formula, space group, system, functional, remark, atomic volume [Å^3/atom], lab value
AlLa2Y intermetallic, P4mm, -, DFT-PBEsol, -, 29, -
Pd2AuCu3, P4/mmm, -, PET-OMat-S (machine-learned potential), -, 14, -
Mg5CdS3Se3, Pmm2, -, hybrid DFT (HSE06), -, 19, -
CdZn5Se3Te3, P3m1, -, DFT (r2SCAN), -, 27, -
magnesium mercury telluride Mg3HgTe4, P-43m, pressure: 2 GPa, DFT (r2SCAN), -, 33, -
silver copper oxide AgCuO2, C2/m, -, DFT-PBEsol, -, 12, AgCuO2 (R-3m): volume = 12.39 Å³/atom (diffraction)
GaBP2, P-4m2, -1.2% (110) biaxial strain, DFT-PBEsol, -, 15, -
chalcopyrite TlCuSe2, -, -, PBEsol+U, -, 25, volume = 24.81 Å³/atom (diffraction)
Al8N5P3, P3m1, -, hybrid DFT (HSE06), -, 14, -
F, R-3m, -, BLYP+D3, -, 15, -
PtCu intermetallic, P4/nmm, -, r2SCAN+SOC, -, 13, -
strontium lanthanum silver selenide SrLaAgSe3, Cmcm, -, r2SCAN+D3(BJ)-ATM, -, 27, -
CSi3, P-4m2, -, PET-OMAD-S (machine-learned potential), -, 15, -
Cu2Al, Cmcm, -, hybrid DFT (HSE06), -, 13, -
Mg4Au4GaHg3 intermetallic, P-43m, -, MACE-MPA-0 (machine-learned potential), -, 23, -
Mo2TiSiC2, P6_3/mmc, -, DFT-PBEsol, -, 12, -
TaNbMoAl intermetallic, P4mm, -, DFT (r2SCAN), -, 17, -
scandium cobalt zinc germanide ScCo2ZnGe2, P-3m1, -, vdW-DF2, -, 16, -
orthorhombic tin monosulfide, Pnma, +1% (100) biaxial strain, PET-OMAD-S (machine-learned potential), doubtful: it relaxed to a cell whose proportions differ from the given one's by over 8%, 24, unstrained SnS (Pnma): volume = 24.54 Å³/atom (diffraction)
calcium tin selenide Ca3SnSe4, P4/mmm, -0.8% (001) biaxial strain, CHGNet 0.3.0 (machine-learned potential), -, 27, -
Ga3AgAs2S2, P-4m2, -, optB88-vdW, -, 23, -
MgBaOPo, P6_3mc, +1% (0001) biaxial strain, PET-MAD-S 1.6 (machine-learned potential), -, 28, -
Hg2Cd2SeS3, C2, -, Stillinger-Weber (force field), -, 26, -
titanium tantalum tungsten nitride Ti2TaWN2, P4mm, -, PET-MAD-S 1.6 (machine-learned potential), -, 12, -